First-principles data

YAG (Y$_{3}$Al$_{5}$O$_{12}$) (Ia$\bar{3}$d) was studied in r²SCAN+rVV10, where its formation energy from the elements equals -3.6 eV/atom. Experiment gives Y3Al5O12 (Ia-3d) a formation enthalpy of -7177 kJ/mol (298 K, calorimetry).

filled skutterudite EuOs$_{4}$Sb$_{12}$ was studied in PBE+D3, where its unit-cell edge length a equals 9.324 Å. Measurements on it find a = 9.319 Å (filled skutterudite).

HfPtSn (F$\bar{4}$3m) was studied in PBE, where its calculated electronic band gap equals 0.9 eV.

Within optB88-vdW, L21 Ni$_{2}$ZrAl is found to have a formation energy from the elements of -0.6 eV/atom.